Computed values

LiCaFeAs2 [P21/c]
functional: hybrid DFT (HSE06)
volume: 20.9 Å³ per atom

ThZrTe2 [P4/mmm]
functional: r2SCAN+rVV10
volume: 25.5 Å³ per atom

CsF5 [I4/mmm]
functional: DFT (r2SCAN)
volume: 17.2 Å³ per atom

ThSiSe [I4/mmm]
functional: DFT (r2SCAN)
volume: 23.7 Å³ per atom

BaAg2SiTe4 [I222]
functional: r2SCAN+rVV10
volume: 31.5 Å³ per atom

YbAlB4 [Pbam]
functional: DFT (r2SCAN)
volume: 9.9 Å³ per atom
experiment: volume = 9.93 Å³/atom (298 K, diffraction)

Sn2P2Se6 [P21/c]
functional: r2SCAN+rVV10
volume: 25.8 Å³ per atom
experiment: volume = 25.23 Å³/atom (diffraction)

Ba2PtH4 [P-6m2]
functional: r2SCAN+rVV10
volume: 19.5 Å³ per atom

Ga3Te4Cl [P21/m]
functional: r2SCAN+rVV10
volume: 31.1 Å³ per atom

SnNbCl7 [Cm]
functional: r2SCAN+rVV10
volume: 28.2 Å³ per atom

CoO(OH) [Pmn21], no spin
functional: r2SCAN+U
volume: 6.8 Å³ per atom
experiment: CoO(OH) (P63/mmc): volume = 7.77 Å³/atom (diffraction)

NaMo6Te8 [R-3]
functional: DFT (r2SCAN)
volume: 25.6 Å³ per atom

La4C3 [I-43d]
functional: hybrid DFT (HSE06)
volume: 22.0 Å³ per atom

BaI2Cl4 [I4/mmm]
functional: DFT (r2SCAN)
volume: 38.3 Å³ per atom

Hg3SnF6 [P-1]
functional: r2SCAN+rVV10
volume: 17.1 Å³ per atom

LiAgF4 [C2/m]
functional: DFT (r2SCAN)
volume: 12.2 Å³ per atom

K2BeTiO4 [I-4]
functional: DFT (r2SCAN)
volume: 14.0 Å³ per atom

RbZnScTe3 [Cmcm]
functional: r2SCAN+rVV10
volume: 31.8 Å³ per atom

SnGeTe2 [R3m]
functional: r2SCAN+rVV10
volume: 29.5 Å³ per atom

LiTiPdIn [F-43m]
functional: DFT (r2SCAN)
volume: 15.9 Å³ per atom

NaBaH3 [Pm-3m]
functional: DFT (r2SCAN)
volume: 15.3 Å³ per atom

delafossite CuAlO2 [R-3m]
functional: DFT (r2SCAN)
volume: 9.9 Å³ per atom
experiment: volume = 10.04 Å³/atom (diffraction)

Ni2CoO4 [Cmmm]
functional: DFT (r2SCAN)
volume: 9.5 Å³ per atom

LaScSb [I4/mmm]
functional: DFT-PBEsol
volume: 27.6 Å³ per atom

SrNdCrO4 [I4mm]
functional: r2SCAN+U
volume: 13.0 Å³ per atom

CuHgAlBr6 [P1]
functional: r2SCAN+D4
volume: 30.2 Å³ per atom

Ba2AgH6 [Fm-3m]
functional: DFT (r2SCAN)
volume: 14.8 Å³ per atom

LiAsTe2 [R-3m]
functional: r2SCAN+rVV10
volume: 25.3 Å³ per atom

La8Pt [Fm-3m]
functional: DFT (r2SCAN)
volume: 37.7 Å³ per atom

PdBe12 [I4/mmm]
functional: DFT (r2SCAN)
volume: 8.5 Å³ per atom

Ca2La2O(BO3)2F2 [P-62m]
functional: DFT (r2SCAN)
volume: 12.8 Å³ per atom

marcasite FeTe2
functional: DFT (r2SCAN)
volume: 21.2 Å³ per atom
experiment: volume = 21.44 Å³/atom (diffraction)